DFT results

| Crystal | Space group | System | Theory | Remark | Result | measured |
|---|---|---|---|---|---|---|
| orthorhombic VTiSi4 | F222 | - | DFT-PBE | - | density of states within about 0.2 eV of the Fermi level 0.336 states/eV per atom | - |
| monoclinic SnGeSSe | Pm | under biaxial strain of +2% in the (001) plane | DFT-PBEsol | - | hole mass (harmonic mean over directions) 0.382 m_e | - |
| alpha-titanium | P63/mmc | +1.5% axial strain in the [0001] direction | DFT-PBEsol | - | mean transverse strain -0.445 % | - |
| trigonal SnVS2Se2 | P3m1 | under biaxial strain of +1.5% in the (0001) plane | PBE+D3(BJ) | - | net magnetic moment 0.17 μB/atom | - |
| rhombohedral Hg7S5Se2 | R3m | - | rSCAN | doubtful: it includes the strain energy of another functional's geometry | formation energy -0.21 eV/atom | - |
| WMoO4 | P-3m1 | - | PET-MAD-S 1.6+D3(BJ) (machine-learned potential) | - | volume 11.6 Å³/atom | - |
| orthorhombic ZrNb3O8 | Cmmm | under biaxial strain of +3.6% in the (010) plane | SevenNet-l3i5 (machine-learned potential) | - | volume 11.4 Å³/atom | - |
| tetragonal Tl3CdNa4 | P-4m2 | under biaxial strain of -2% in the (100) plane | DFT-PBE | - | density of states within about 0.2 eV of the Fermi level 0.275 states/eV per atom; energy relative to the unstrained cell 3.069 meV/atom; mean in-plane stress, positive in tension -0.938 GPa | - |
| trigonal AlGa4YN6 | P3m1 | - | DFT-PBE | - | hole mass (harmonic mean over directions) 0.610 m_e | - |
| tetragonal Ta2NaKO6 | P4/mmm | under biaxial strain of -1.2% in the (110) plane | PBE0@PBE | - | calculated band gap 4.62 eV | - |
| rhombohedral Ga2B3N4As | R3m | under biaxial strain of -1.2% in the (0001) plane | PBE+D3(BJ) | - | density of states within about 0.2 eV of the Fermi level 0.135 states/eV per atom; energy relative to the unstrained cell 4.891 meV/atom; mean in-plane stress, positive in tension -6.783 GPa | - |
| famatinite-type Cu3AsSe4 | - | - | DFT (LDA) | doubtful: it includes the strain energy of another functional's geometry | formation energy -0.09 eV/atom | formation enthalpy = -150 kJ/mol (at 298 K, by electromotive force measurements) |